PuRhAsH [No. 129] by r2SCAN meta-GGA -> V$_{zz}$ at the Rh nucleus -1.73 ×10²¹ V/m², η of the EFG at Rh 0.74, V$_{zz}$ at the As nucleus 1.18 ×10²¹ V/m², η of the EFG at As 0.72, magnitude of e²qQ/h at the As site 8.85 MHz, highest ν$_{NQR}$(As) 4.79 MHz
HoMoC$_{2}$ [No. 62] by r2SCAN meta-GGA -> volume 12.8 A^3/atom
Ba2Pt6SnB [R-3m] by r2SCAN meta-GGA -> electron occupation of the 5p subshell per barium atom 6.0, centre of gravity of the occupied Ba 5p states with respect to the Fermi energy -13.14 eV, electron occupation of the 5d subshell per platinum atom 9.1, centre of gravity of the occupied Pt 5d states with respect to the Fermi energy -3.10 eV, electron occupation of the 5s subshell per tin atom 1.4, centre of gravity of the occupied Sn 5s states with respect to the Fermi energy -8.31 eV
Ni2PdTe2 [C2/c] by r2SCAN meta-GGA -> magnitude of e²qQ/h at the Pd site 99.9 MHz, highest ν$_{NQR}$(Pd) 27.7 MHz, V$_{zz}$ at the Te nucleus -11.8 ×10²¹ V/m², η of the EFG at Te 0.71
PbRu$_{2}$O$_{6}$ [No. 162] by r2SCAN meta-GGA -> m$_{h}$* (ab plane) 0.79 m0, effective mass of holes in the c direction 0.63 m0
Y$_{4}$MgCo [No. 216] by r2SCAN meta-GGA -> electron occupation of the 4d subshell per yttrium atom 2.2, centre of gravity of the occupied Y 4d states with respect to the Fermi energy -1.20 eV, electron occupation of the 3d subshell per cobalt atom 8.0, centre of gravity of the occupied Co 3d states with respect to the Fermi energy -1.53 eV
RbFe2AuCl8 [P-1] by r²SCAN+U+rVV10 -> effective mass of holes in a direction inclined at 25° to [1$\bar{1}$1] 2.3 m0, effective mass of holes in a direction inclined at 12° to [11$\bar{1}$] 6.4 m0, effective mass of holes in a direction inclined at 19° to [011] 23 m0
C$_{7}$H$_{8}$N$_{2}$O$_{2}$ [No. 9] by r²SCAN+rVV10 -> calculated bandgap 2.04 eV [experiment: optical gap = 2.49 eV (powder, diffuse reflectance)]
Sr$_{3}$Re$_{2}$O$_{9}$ [No. 166] by r2SCAN meta-GGA -> free-carrier plasma energy without interband screening 2.41 eV, lowest unscreened intraband plasma energy over electric-field directions 0.84 eV, lowest plasmon frequency 1.73 eV, spectral width of the transmission window above the plasmon 1.73 eV, total solar absorptance of an opaque surface 62 %, visible transmittance T$_{vis}$ at a film thickness of 10 nm 98 %
KCuPd2F8 [P-1] by r2SCAN meta-GGA -> ΔE$_{hull}$ 89 meV per atom, cohesive energy per atom 3.44 eV atom⁻¹, density 4.45 g cm⁻³
CoRh$_{2}$Ir [No. 119] by r2SCAN meta-GGA -> PDOS(E$_{F}$) of cobalt 3d orbitals per eV per atom of Co 0.83, PDOS(E$_{F}$) of rhodium 4d orbitals per eV per atom of Rh 0.61, PDOS(E$_{F}$) of iridium 5d orbitals per eV per atom of Ir 0.71
Sc4CoGa12 [Im-3m] by r2SCAN meta-GGA -> V$_{zz}$ at the Sc nucleus 1.76 ×10²¹ V/m², η of the EFG at Sc 0.00, magnitude of e²qQ/h at the Sc site 9.38 MHz, highest ν$_{NQR}$(Sc) 2.01 MHz, V$_{zz}$ at the Co nucleus 0.00 ×10²¹ V/m²
EuCrF$_{6}$ [No. 225] by r²SCAN+U -> average net Bader charge per Eu atom 2.34 e, average net Bader charge per Cr atom 2.12 e, average net Bader charge per F atom -0.74 e
Sr$_{7}$Br$_{2}$Cl$_{12}$ [No. 174] by r²SCAN+rVV10 -> average net Bader charge per Sr atom 1.64 e, average net Bader charge per Br atom -0.83 e, average net Bader charge per Cl atom -0.82 e
KNaUBr$_{6}$ [No. 163] by r²SCAN+U -> mean atoms-in-molecules (AIM) basin volume for K 23.2 Å³, mean atoms-in-molecules (AIM) basin volume for Na 9.8 Å³, mean atoms-in-molecules (AIM) basin volume for U 20.3 Å³, mean atoms-in-molecules (AIM) basin volume for Br 45.0 Å³
HfNbNiSi2 [C2/m] by r2SCAN meta-GGA -> volume 14.8 A^3/atom
Ba$_{2}$LaS$_{3}$ [No. 164] by r²SCAN+rVV10 -> average net Bader charge per Ba atom 1.37 e, average net Bader charge per La atom 1.73 e, average net Bader charge per S atom -1.49 e
CaNiPdAl$_{5}$ [No. 44] by r2SCAN meta-GGA -> imaginary part of the interband dielectric function at 0.5 eV 60, imaginary part of the interband dielectric function at 0.75 eV 41, imaginary part of the interband dielectric function at 1 eV 39, imaginary part of the interband dielectric function at 1.25 eV 29, imaginary part of the interband dielectric function at 1.5 eV 18, imaginary part of the interband dielectric function at 2 eV 18
HfGa$_{2}$ [No. 65] by r2SCAN meta-GGA -> average net Bader charge per Hf atom 1.24 e, average net Bader charge per Ga atom -0.62 e
Si$_{2}$Te$_{2}$I [No. 2] by HSE06 hybrid DFT -> calculated minimum direct band gap 2.36 eV, bandgap calculated with spin–orbit coupling (SOC) 1.87 eV, calculated lowest direct energy gap with spin–orbit effects 2.28 eV
Ba$_{3}$PbRhO$_{6}$ [No. 167] by r2SCAN meta-GGA -> N(E$_{F}$) with SOC 0.32 per eV per atom
LiSrRu$_{2}$O$_{8}$ [No. 12] by r2SCAN meta-GGA -> magnetic moment per atom 0.25 μ_B/atom
AcCrOsO$_{6}$ [No. 149] by HSE06 hybrid DFT -> calculated bandgap 1.12 eV
MgZnTe$_{2}$ [No. 122] by r²SCAN+rVV10 -> m$_{h}$* (ab plane) 0.70 m0, effective mass of holes in the c direction 0.68 m0